First-principles data

Task: estimate the PBEsol result for In<sub>2</sub>GaBP<sub>4</sub> (I-42m).
Answer: B<sub>0</sub> 87 GPa

Task: estimate the r2SCAN result for Nb3Ru5Ni4 (Pmmm) (-1% biaxial strain in the (100) plane).
Answer: maximum distance from Nb to its first-shell neighbors 2.698 Å and (100) out-of-plane strain 1.028 %

Task: estimate the PBEsol+DMFT result for CrO (P42/mmc) (on the lattice of CuO).
Answer: theoretical bandgap energy 0.9 eV

Q: What does PBEsol give for IrGe (C2/m)?
A: The formation enthalpy is -0.2 eV per atom.
Measurements on IrGe (Pnma) find a formation enthalpy of -66.21 kJ/mol (direct synthesis calorimetry).

Q: What does HSE06+D3 give for tetragonal CHN?
A: The a-axis length is 4.424 Å, the length of lattice vector c is 4.251 Å, the density ρ is 1.079 g/cm³, the average nearest-neighbor distance is 1.105 Å, the minimum distance from H to its nearest neighbors is 1.083 Å and the maximum distance from H to its first-shell neighbors is 1.083 Å.
In experiments on it, a = 4.63, c = 4.34 Å (phase I (tetragonal, high-temperature), diffraction).

Q: What does r2SCAN give for AgCuZnGeTe<sub>4</sub> (I-4)?
A: The V/N is 29 Å³/atom.

Q: What does LDA give for RuRh<sub>2</sub>In<sub>3</sub> (I4/mmm) ((001) in-plane biaxial strain of +2.25%)?
A: The theoretical bandgap energy is 0.0 eV.

Task: estimate the HSE06 result for Ag<sub>2</sub>Li<sub>2</sub>TiS<sub>4</sub> (I-42m) (ε_[001] = -1%, uniaxial).
Answer: theoretical bandgap energy 2.9 eV

Task: estimate the r2SCAN result for Rb<sub>3</sub>NbO<sub>4</sub> (I-42m) ((100) in-plane biaxial strain of +3%) (remark: doubtful).
Answer: hole effective mass (harmonic mean over directions) 3.970 m_0

Task: estimate the LDA result for TaMo (Fd-3m).
Answer: V/N 16 Å³/atom

Task: estimate the r2SCAN result for RhCoHgAl (F-43m).
Answer: spin polarization around the Fermi energy -19.79 % and largest local magnetic moment (spin contribution) 1.655 μ_B

Q: What does PBEsol+D3 give for SrHOF (P63mc)?
A: The theoretical bandgap energy is 4.5 eV.

Q: What does LDA give for SrVS<sub>3</sub> (Pm-3m) (at the lattice parameters of SrSiS<sub>3</sub>)?
A: The D(E) averaged from about 0.2 eV below to about 0.2 eV above E<sub>F</sub> is 0.556 states/eV per atom and the largest local magnetic moment (spin contribution) is 0.000 μ_B.

Q: What does PET-OMat-S (machine-learned potential) give for CaWF6 (Fm-3m)?
A: The B<sub>0</sub> is 57 GPa.

Task: estimate the r2SCAN result for Pt2NiCu9 (Cmmm) (+4.5% biaxial strain in the (001) plane, other dimensions held).
Answer: D(E) averaged from about 0.4 eV below to about 0.4 eV above E<sub>F</sub> 0.599 states/eV per atom, total energy per atom referenced to zero strain 51.72 meV atom⁻¹ and ⟨σ<sub>∥</sub>⟩ (tension positive) 13.57 GPa

Task: estimate the r²SCAN+D3(BJ)-ATM result for Ti<sub>4</sub>Se<sub>6</sub>TeS (P1).
Answer: D(E) averaged from about 0.4 eV below to about 0.4 eV above E<sub>F</sub> 0.293 states/eV per atom